| Formula | Space group | experimental value | Theory | Result |
|---|---|---|---|---|
| Sc3In | Pm-3m | a = 4.46 Å; Sc3In (hexagonal, P63/mmc): density 4.38 g/cm³ | DFT (PBEsol) | density 4.665 g/cm³; mean distance to the nearest neighbour 3.156 Å; lattice constant a 4.463 Å; mean distance from the Sc site to its 12 nearest neighbours 3.156 Å |
| MgZnTe2 | P-4m2 | - | PET-OMAD-S (machine-learned potential) | volume 30.6 Å³/atom |
| CdS | P63/mmc | CdS (F-43m): volume 24.81 Å³/atom (diffraction) | PET-OMat-S (machine-learned potential) | volume 21.2 Å³/atom |
| Li2CGe | P63/mmc | - | MACE-MPA-0 (machine-learned potential) | volume 12.3 Å³/atom |